DFT results

optB88-vdW//rev-vdW-DF2 predicts that adsorbed CH2N on Si-terminated TaSi2(10-12) (remark: the same calculation in rev-vdW-DF2 missed its lab check; the surface itself rearranges) has a formation energy referenced to gas-phase CH4, NH3 and H2 of 0.41 eV.

DFT (PBEsol) predicts that the N(i) defect in cubic BAs in F-43m (charge state -1) (remark: from a small supercell, whose images affect the defect strongly; rough, as it relaxed to another structure than r2SCAN's; that move may be an artifact of one k-point; rough, as its distortion may be an artifact of one k-point) has a d_NN(N–B) of 1.40 angstrom, a d_NN(N–As) of 1.74 angstrom, an interatomic distance r_N–As (2nd nearest As) of 2.30 angstrom and an interatomic distance r_N–B (2nd nearest B) of 2.51 angstrom.

ωB97M-V/SMD//B3LYP-D4 gives TS1 for Ge–O cleavage by H3PO4 in the GeO2 cluster model Ge(OH)3-OGe(OH)3 in aqueous solution (3 further explicit waters, etchant at 1 mol/L, associative path; at this point: Ge-O forms) a Ge-O WBO (bond to leaving group) of 0.72, an IAO partial charge of the central Ge of 1.76 e, an IAO atomic charge on the departing O atom of -0.93 e and a Wiberg bond index of the forming Ge–O bond of 0.19.

DD-RSH-CAM gives the C(N) defect in monoclinic Al7BN8 in Cm (ordered alloy, substitution at a 2a site surrounded by 1 boron and 3 aluminum atoms, on average 1.83 Å away) (remark: a charge may not be stable; this method missed its lab check on levels) a free-to-bound emission linewidth at 300 K (electron capture in charge state 0) of 0.73 eV.

HISS predicts that V_O with 2 N substituting for 2 adjacent O, near the amorphous Al2O3/amorphous InGaZnO4 interface (distance from interface 1 into the amorphous InGaZnO4: 1.5 Å) (remark: one site in one model; shallow levels aren't counted; the defect moves or rebonds away from this site) has an equilibrium charge state for E_F = E_VBM of a-InGaZnO4 of 4 e and an equilibrium charge state at E_F = E_C in a-InGaZnO4 of 0.00 e.

TASK predicts that near-interface V_N, Si3N4 on the polar faces of GaN (depth 1.4 Å in GaN, interface 1 = Ga-polar (0001) GaN meeting Si3N4, 4 Ga nearest neighbours) (remark: one site in one model; the same calculation in HSE06 missed its lab check) has a +1/0 trap level above the GaN valence band edge of 2.60 eV and a 0/-1 trap level above the GaN valence band edge of 2.79 eV.

DFT (r2SCAN) predicts that a Ga atom (bonded to 5 O at 1.87 to 2.05 Å) in amorphous In-Ga-Zn-O (In:Ga:Zn = 2:3:1) (no defects, quench #2) (remark: such values missed their lab check; a learned potential made the glass) has a quadrupole interaction constant C_Q of the ⁷¹Ga nucleus of -19.7 MHz and a quadrupolar asymmetry parameter η_Q of 0.51.

HSE06-D3(BJ)//r2SCAN+rVV10 with a ωB97M-V cluster correction gives the reaction H2(g) + Cl* → H* + HCl(g) (exchange with a surface group; the two bonds swap partners) at a surface C atom on otherwise H-terminated 4H-SiC(000-1) (H bonded to a neighbouring C, A = 0.98 nm² per cell) (remark: not checked against measurements) an activation barrier relative to the adsorbed state of 3.14 eV, a transition state energy with respect to the isolated reactants of 3.07 eV and a reverse barrier height with respect to the products in their adsorbed state of 3.93 eV.

rev-vdW-DF2 predicts that L10 PtZn in P4/mmm has a volume of 14 A^3/atom. Measurements on PtZn (P4/mmm) find a volume of 14.40 Å³/atom (diffraction).

DFT (r2SCAN) predicts that an O atom (bonded to 1 In and 2 Zn; 2.97 Å from the defect) at an O vacancy holding one H (charge -1; as H on metal; the missing O was bonded to 1 In, 1 Ga and 1 Zn; nearest metals In at 1.6 Å, Ga at 1.7 Å, Zn at 2.5 Å, Zn at 2.7 Å and Ga at 3.7 Å) in glassy InGaZnO4 (remark: not checked against measurements; a learned potential made the glass; metals trap two of the electrons, and in HSE06 such forms are almost never as stable as charge +1; without the cell's charged background, about 0.2 eV higher per unit of positive charge; with the core hole its sign may differ) has an initial-state O 1s core-level binding energy shift relative to the O average in the defect-free film of -0.35 eV and a ΔE_B(O 1s, initial state) with respect to the same site in the defect-free cell of -0.04 eV.

DFT (r2SCAN) gives an O atom (bonded to 2 In and 1 Ga; 3.46 Å from the defect) at an O vacancy (charge 0; the missing O was bonded to 3 In; nearest metals In at 1.9 Å, In at 1.9 Å, In at 2.0 Å, Ga at 3.5 Å and In at 3.8 Å) in amorphous In-Ga-Zn-O (In:Ga:Zn = 3:1:1) (remark: such values missed their lab check; a learned potential made the glass) an oxygen-17 quadrupolar coupling C_Q of 3.97 MHz and a quadrupolar asymmetry parameter η_Q of 0.75.

r2SCAN+rVV10 gives the etch step (*Ge)2(*SiF)GeF + HF(g) → (*Ge)2GeF2 + *SiHF (HF breaking the Ge-Si dimer bond) on Si0.5Ge0.5(100)-(2×1) surface, each dimer atom capped by one F (surface area of 1.22 nm² per cell) (remark: this method missed its lab check on barriers; one random arrangement of the alloy) an activation barrier relative to the adsorbed state of 1.58 eV, a TS energy relative to separated reactants of 1.11 eV and a barrier height for the reverse reaction of 2.02 eV.

transition-state theory on r2SCAN+rVV10 predicts that the reaction [C4H9O3P]H* + MoCl5 → [C4H9O3P]MoCl4* + HCl at a full inhibitor layer of butylphosphonic acid (bound by BuPO3H2 → PC4H10O3* + ½ H2; 5.6 per nm²), less one molecule per cell, on pristine TiN(100) (at a gas pressure of 10 Pa, in a 1.78 nm² simulation cell) (remark: not checked against measurements; an unconfirmed saddle; each molecule is taken to wait as the bound ion; other bonds change too; with estimated vibrations) has a common logarithm of the rate coefficient for the reverse process (per second) at 400 °C of 11.5.

DFT (r2SCAN) predicts that an In atom (bonded to 5 O; 2.18 Å from the defect) at an O vacancy (charge +2; the missing O was bonded to 3 In and 1 Zn; nearest metals Zn at 2.1 Å, In at 2.2 Å, In at 2.5 Å, In at 2.7 Å and Zn at 3.4 Å) in amorphous In-Zn oxide (In:Zn = 1:1) (remark: not checked against measurements; a learned potential made the glass; without the cell's charged background, about 0.2 eV higher per unit of positive charge; with the core hole its sign may differ) has an initial-state In 1s core-level binding energy shift relative to the In average in the defect-free film of 0.19 eV and a ΔE_B(In 1s, initial state) with respect to the same site in the defect-free cell of 0.39 eV.

HSE06-D3(BJ)//r2SCAN+rVV10 with a ωB97M-V cluster correction gives the reaction PH3(g) → PH2* + H* (dissociative adsorption; PH2 goes to the Ge atom and H to the Sn atom) at the two atoms of one dimer (bare Ge and bare Sn) on otherwise H-covered Ge(001)-2×1 (2.56 nm² cell) (remark: not checked against measurements) an E_ads of the unreacted molecule (negative = bound) of -1.03 eV and a product energy referenced to the separated reactants of -1.46 eV.

DFT (r2SCAN) gives the Pt(Ga) defect in GaN (N↑ − N↓ equivalent to 2 μB at q = -1 and 1 μB at q = -2) (remark: one charge would lose its carrier to a band; such values missed their lab check) a free-to-bound emission linewidth at 0 K (hole capture in charge state -2) of 0.33 eV.